First-principles data

Experiment gives La2NiMnO6 (P21/c) a net moment of 0.495 μB/atom (roughly, at 5 K, from the saturation magnetisation, on a polycrystal). At the B3LYP level, La2NiMnO6 (P2_1/c) shows a magnetic moment of 0.50 Bohr magnetons per atom.

At the r²SCAN level, VFe2Ru (P4mm) shows a volume of 12.6 Å3/atom.

According to r2SCAN+U+rVV10, K2NaCrCl6 (Fm-3m) has a density of 2.45 g/cm3 and an energy above the lowest-energy combination of other phases of 9 meV/atom.

At the r²SCAN level, AgGaI4 (Cmcm) shows a formation energy from the elements of -0.48 eV per atom.

According to PBE, ZrCuSi2 (P4/nmm) has a modulus of elasticity in shear of 87 GPa and an elastic modulus of 213 GPa.

At the r2SCAN+rVV10 level, CsTlAg2Se2 (P2_1/m) shows a formation energy from the elements of -0.56 eV per atom.

At the r²SCAN level, K3Sc2Bi3 (Pmmn) shows a density of 4.54 g/cm3, an energy above the lowest-energy combination of other phases of 80 meV/atom and an E_coh per atom of 2.82 eV per atom.

At the G₀W₀@r2SCAN level, La2SnSe4 (I-42d) (start: r²SCAN) shows a minimum direct G0W0 band gap (r2SCAN starting point) of 2.60 eV and a direct QP gap minus fundamental QP gap (G_0W_0 from r2SCAN) of 0.42 eV.

At the r2SCAN+rVV10 level, LiMn2AsTe (P4/nmm) shows a formation energy from the elements of -0.64 eV per atom.

At the r²SCAN level, SrCdGe (P6_3/mmc) (spin-paired calculation) shows a density of 5.55 g/cm3, an E_coh per atom of 2.82 eV per atom and a N(EF) of 0.04 per eV per atom.

In experiments on FeCrO3 (alloy, R-3c), the band gap is 1.67 eV (diffuse reflectance at room temperature). At the G₀W₀@HSE06 level, FeCrO3 (R-3) (start: HSE06) shows a HSE06+G0W0 band gap of 3.04 eV, a minimum direct quasiparticle gap within a single spin channel (G_0W_0, HSE06 starting point) of 3.10 eV, a spin splitting of the conduction band edge (HSE06+G0W0) of 2.11 eV and a valence band edge spin splitting (HSE06+G0W0) of 1.03 eV.

At the HSE06 level, K3P (P6_3/mmc) shows a computed direct gap Eg^dir of 0.91 eV.

According to PBE, Sc3Fe2Si3 (Cmcm) has a computed band gap Eg of 0.00 eV.

According to r2SCAN+rVV10, (H3O)H3PO4(H2PO4) (P1) (spin-paired calculation) has a volume of 10.0 Å3/atom.

According to HSE06, LiAs2O3Cl (Cm) has a computed direct gap Eg^dir of 5.32 eV.

At the r2SCAN+U level, K5Co3O8 (I-4) (remark: the magnetic order is undecided) shows a magnetic moment of 0.38 Bohr magnetons per atom.

According to r²SCAN, Ca2YFe2N5 (Immm) has a formation energy from the elements of -0.75 eV per atom.

At the r²SCAN level, Ta2Ru5IrB (P4/nmm) shows a computed band gap Eg of 0.00 eV.

At the r²SCAN level, Li3Be2V2F13 (P312) shows a volume of 12.0 Å3/atom.

According to PBE, GdMg8 (P-3m1) has a density of 2.69 g/cm3, an E_coh per atom of 1.75 eV per atom and a N(EF) of 0.53 per eV per atom.

At the r²SCAN level, Ba4CaZr3O11 (Amm2) shows a magnetic moment of 0.00 Bohr magnetons per atom.

At the r²SCAN level, LiLuMgWO6 (R3) shows a volume of 11.3 Å3/atom.

According to r²SCAN, Mn2NiPd (I4/mmm) has a magnetic moment of 0.00 Bohr magnetons per atom.

According to PBE, Dy2Ir5B2 (R-3m) has a volume of 15.2 Å3/atom.

According to r²SCAN, Li4MgAs2 (R-3m) has a formation energy from the elements of -0.79 eV per atom.

According to HSEsol, TlAlSi2Te6 (C2) has a computed band gap Eg of 1.51 eV.

Measurements on VO (Fm-3m) find a volume of 8.74 Å³/atom (diffraction). At the PBE+U level, VO (Fm-3m) shows a volume of 10.4 Å3/atom.

According to PBE, YNi12 (I4/mmm) has a density of 8.31 g/cm3, an energy above the lowest-energy combination of other phases of 36 meV/atom, an E_coh per atom of 4.83 eV per atom and a N(EF) of 1.64 per eV per atom.

According to PBE, Ca2CrSbO6 (P21/c) has a computed band gap Eg of 0.94 eV.

In the lab, KCN (cubic, Fm-3m) shows a density of 1.553 g/cm³ (single crystal, 298 K). According to r²SCAN, KCN (Imm2) has a density of 1.59 g/cm3 and an E_coh per atom of 4.79 eV per atom.

According to r²SCAN, CeNi3Al6 (P6/mmm) has a magnetic moment of 0.03 Bohr magnetons per atom.

According to r²SCAN, ZrTaOs2Ir2 (P4/mmm) has a formation energy from the elements of -0.37 eV per atom.